Simulation summary

ordered Hf0.5Ti0.5ZrO (space group Cm)
functional: HSE06
remark: doubtful: it includes the strain energy of another functional's geometry
formation enthalpy: -1.79 eV/atom

Ta3Ti3WIr5 (space group Cmm2), at 10 GPa
functional: PET-OMat-S (machine-learned potential)
atomic volume: 15.2 Å3/atom

Hf2Ti2BiSb (space group I4mm)
functional: LDA
formation enthalpy: -0.40 eV/atom

CaNi2Sb2O4Se2 (space group I4/mmm), -2.4% uniaxial strain along [110]
functional: r2SCAN+rVV10
lattice parameter a: 3.693 angstrom
lattice parameter c: 25.87 angstrom
theoretical density: 5.865 g cm⁻³
mean NN distance: 2.188 angstrom
minimum first-shell coordination distance d_min of O: 2.067 angstrom
maximum first-shell bond length around oxygen: 2.067 angstrom

CoMo2Ni3GeSi5 (space group P4mm)
functional: MACE-MPA-0 (machine-learned potential)
formation enthalpy: -0.29 eV/atom

Nb6InGa (space group Pm-3), -1.2% uniaxial strain along [111]
functional: PBEsol
remark: doubtful: the cells may differ in a second way, such as a distortion that only some of them made, so their differences needn't come from the stated change
density of states within about 0.2 eV of the Fermi energy: 1.391 states/eV per atom
strain-induced change in total energy: 0.474 meV per atom

BaSrCa2Sb2O (space group I4mm)
functional: SCAN
theoretical bandgap energy: 0.96 eV

Zr2TiWS8 (space group P-3m1)
functional: rev-vdW-DF2
formation enthalpy: -1.33 eV/atom

TaRh (space group P2_1/m)
functional: PBEsol
bulk modulus K: 250 GPa

CuZn2P2O8 (space group P-1)
functional: GAM
magnetization M: 0.08 μB/atom

CaYB2S6 (space group R-3)
functional: SevenNet-0 (machine-learned potential)
GH: 11.95 GPa
modulus of elasticity (Hill average): 32.87 GPa
elastic stiffness constant C11: 66.25 GPa
elastic stiffness constant C12: 41.33 GPa
elastic stiffness constant C13: 33.56 GPa
elastic stiffness constant C33: 51.71 GPa

ZnPb3S3Se (space group R3m)
functional: SevenNet-l3i5 (machine-learned potential)
formation enthalpy: -0.49 eV/atom

CdBH5 (space group C2/c)
functional: HSE06
theoretical density: 2.903 g cm⁻³
mean NN distance: 1.402 angstrom
lattice parameter a: 6.759 angstrom
b: 7.384 angstrom
lattice parameter c: 6.664 angstrom
conventional unit-cell parameter β: 118.1 deg

MgHfYAg (space group P4mm)
functional: TM
atomic volume: 22.5 Å3/atom

Cd3S2Se (space group C2/c)
functional: PBEsol
bulk modulus K: 79 GPa

Ca2Ir2Al (space group Immm), +1.5% uniaxial strain along [001]
functional: r2SCAN
density of states within about 0.2 eV of the Fermi energy: 0.421 states/eV per atom
strain-induced change in total energy: 1.473 meV per atom
uniaxial normal stress (compression negative): 1.598 GPa

MnCoAl (space group I4mm)
functional: WC
density of states within about 0.2 eV of the Fermi energy: 0.970 states/eV per atom
average Fermi velocity: 2.037 10⁵ m/s
spin polarisation in the vicinity of the Fermi level: 38.14 %
highest spin moment of any atom: 1.972 μB

Co7Al2 (space group P-3m1)
functional: BEEF-vdW
magnetization M: 1.08 μB/atom

ordered In2S0.5Te2.5 (space group C2/m)
functional: HISS
remark: doubtful: the result may owe much to the strain of another method's geometry
density of states within about 0.2 eV of the Fermi energy: 0.321 states/eV per atom

Cd2Zn4STe2Se3 (space group Cm)
functional: PET-MAD-S 1.6 (machine-learned potential)
atomic volume: 26.0 Å3/atom

C6H6In2F2Se4 (space group P-1), at 1 GPa
functional: vdW-DF-cx
theoretical minimum direct band gap: 2.887 eV

Cu2AuAl (space group P4/mmm)
functional: PBEsol
elastic stiffness constant C44: 84.51 GPa

Ca6Mg2CN (space group P4/mmm), at 0.5 GPa
functional: HSE06
atomic volume: 26.1 Å3/atom

Cd3HgS2Te2 (space group R3m)
functional: MACE-MPA-0 (machine-learned potential)
GH: 13.43 GPa
modulus of elasticity (Hill average): 36.16 GPa
elastic stiffness constant C11: 60.71 GPa
elastic stiffness constant C12: 29.03 GPa
elastic stiffness constant C13: 26.59 GPa
elastic stiffness constant C33: 68.39 GPa

La2Mn17 (space group R-3m)
functional: PET-OMat-S (machine-learned potential)
bulk modulus K: 108 GPa

W3Mo3Pt2 (space group P-4m2)
functional: LAK
density of states within about 0.2 eV of the Fermi energy: 0.693 states/eV per atom

CaPd5AlGa (space group Cmcm)
functional: LDA
remark: doubtful: it includes the strain energy of another functional's geometry
E − E(I4mm ordering): 0.322 meV per atom

Y5CoHg4 (space group P4/mmm)
functional: PBEsol+DMFT
theoretical bandgap energy: 0.00 eV

LaY2ScP4 (space group Imma), -2.25% biaxial strain in the (001) plane
functional: HSE06
theoretical bandgap energy: 0.00 eV

Ti2W2Co2NiPt (space group Cmmm), +1% biaxial strain in the (001) plane
functional: r2SCAN
density of states within about 0.2 eV of the Fermi energy: 0.888 states/eV per atom
strain-induced change in total energy: 2.062 meV per atom
mean biaxial stress (tension positive): 2.499 GPa

α-carbon tetrafluoride (space group C2/c), at 8 GPa
functional: HSE06+D3
lattice parameter a: 7.749 angstrom
b: 3.785 angstrom
lattice parameter c: 7.368 angstrom
theoretical density: 3.071 g cm⁻³
mean NN distance: 1.319 angstrom
minimum first-shell coordination distance d_min of F: 1.319 angstrom
experimental value: CF4 (C2/c): a = 8.435, b = 4.32, c = 8.48 Å (diffraction, on the paper's own axes)

TiRu6Al5 (space group Cmmm)
functional: PET-OMat-S (machine-learned potential)
remark: without LO-TO splitting
highest phonon wavenumber at q = 0 (without LO–TO splitting): 330 cm^-1